DFT results

1. orthorhombic Pt5Ga3 (Pbam): HSE06 density of states within about 0.4 eV of the Fermi level 0.232 states/eV per atom
2. AgRa2ReS5O (I4mm): r2SCAN density of states within about 0.4 eV of the Fermi level 0.617 states/eV per atom, energy of mixing from AgRa2ReO6 and AgRa2ReS6 in the Fm-3m structure -13.39 meV/atom
3. CsCl-type RhIn (Pm-3m), Ge substituting for In, 1 in 16: SOGGA density of states within about 0.4 eV of the Fermi level 0.552 states/eV per atom
4. MAX-phase Ti2GaN, Zn(Ga) center, substitution level 1/8: LDA density of states within about 0.4 eV of the Fermi level 0.430 states/eV per atom
5. ScPt9Sn2 (P4/mmm), neutral Pt vacancy (site 4 of 4), 24-atom cell: r²SCAN+SOC density of states within about 0.4 eV of the Fermi level 0.424 states/eV per atom
6. orthorhombic Nb3N (Pnma), Zr(Nb) center (14-fold site), substitution level 1/24: HSEsol density of states within about 0.4 eV of the Fermi level 0.369 states/eV per atom
7. Pd13Au3 (Amm2), Li substituting for Pd (site 1 of 7), 1 in 26: HISS density of states within about 0.4 eV of the Fermi level 0.868 states/eV per atom
8. full-Heusler MnRu2Sb: LDA density of states within about 0.4 eV of the Fermi level 0.584 states/eV per atom, spin polarisation near the Fermi level 83.36 %, largest spin moment on one atom 3.294 μB; vs lab value: ordered moment 4.4 μB (for Mn, neutron diffraction)
9. tetragonal ScCrO4 (I4_1/amd), W(Cr) center, substitution level 1/6: LDA density of states within about 0.4 eV of the Fermi level 0.350 states/eV per atom, spin polarisation near the Fermi level 84.93 %, net spin moment of the cell 5.911 μB, largest spin moment on one atom 1.180 μB
10. monoclinic ScNi9In2 (C2/m), Ga(In) center, substitution level 1/6: BEEF-vdW density of states within about 0.4 eV of the Fermi level 1.103 states/eV per atom, spin polarisation near the Fermi level -20.99 %, net spin moment of the cell 6.129 μB, largest spin moment on one atom 0.278 μB
11. tetragonal Ru3CuAl4 (P4/mmm): PBEsol density of states within about 0.4 eV of the Fermi level 0.412 states/eV per atom, shear modulus (Hill average) 105.3 GPa, Young's modulus (Hill average) 267.7 GPa, elastic constant C11 353.1 GPa, elastic constant C12 91.57 GPa, elastic constant C13 141.7 GPa
12. tetragonal Fe3PtPdNi3 (P4mm), Ag(Pd) center, substitution level 1/4: HSE06 density of states within about 0.4 eV of the Fermi level 0.373 states/eV per atom, spin polarisation near the Fermi level -56.17 %, net spin moment of the cell 50.43 μB, largest spin moment on one atom 3.478 μB
13. tetragonal LaPdGeN (P4/nmm), O(N) center, substitution level 1/8: r2SCAN density of states within about 0.4 eV of the Fermi level 0.372 states/eV per atom
14. Sc3HfPd4 (R-3m), Zr substituting for Hf, 1 in 4: r²SCAN+SOC density of states within about 0.4 eV of the Fermi level 0.712 states/eV per atom
15. orthorhombic Nb3Cd2 (Fmmm): r2SCAN density of states within about 0.4 eV of the Fermi level 0.594 states/eV per atom
16. tetragonal ordered RuGe0.125Si0.875 (P4/mmm), Ge(Si)⁰ center (site 1 of 5), calculated in a cell of 32 atoms: HISS density of states within about 0.4 eV of the Fermi level 0.117 states/eV per atom
17. Mg2Ge (P31m), Zn substituting for Mg (4-fold site), 1 in 18: LDA density of states within about 0.4 eV of the Fermi level 0.240 states/eV per atom
18. 6R-TaSe2 (R3m), I substituting for Se (site 3 of 4), 1 in 16: r²SCAN+D3(BJ) density of states within about 0.4 eV of the Fermi level 0.433 states/eV per atom
19. hexagonal Ti3Pt3Ge2Si (P-62m): PBEsol (remark: doubtful: the average over energy may be far from the value at the Fermi level itself, and can even change the other way) density of states within about 0.4 eV of the Fermi level 0.656 states/eV per atom
20. TaSi (Pnma): r2SCAN density of states within about 0.4 eV of the Fermi level 0.475 states/eV per atom
21. monoclinic ordered Ta0.375Nb0.625P (Cm), P(Nb)⁰ center (site 2 of 5), calculated in a cell of 32 atoms: PBEsol density of states within about 0.4 eV of the Fermi level 0.348 states/eV per atom
22. trigonal W2TiSiC4 (P3m1): r²SCAN+rVV10 (remark: doubtful: the average over energy may be far from the value at the Fermi level itself, and can even change the other way) density of states within about 0.4 eV of the Fermi level 0.401 states/eV per atom
23. tetragonal CoPdSi (P4/nmm), V(Si)⁰ center, calculated in a cell of 24 atoms: LDA density of states within about 0.4 eV of the Fermi level 0.911 states/eV per atom, spin polarisation near the Fermi level -29.98 %, net spin moment of the cell 4.785 μB, largest spin moment on one atom 1.079 μB
24. orthorhombic TiW2NbO8 (Pmm2): PBEsol density of states within about 0.4 eV of the Fermi level 0.446 states/eV per atom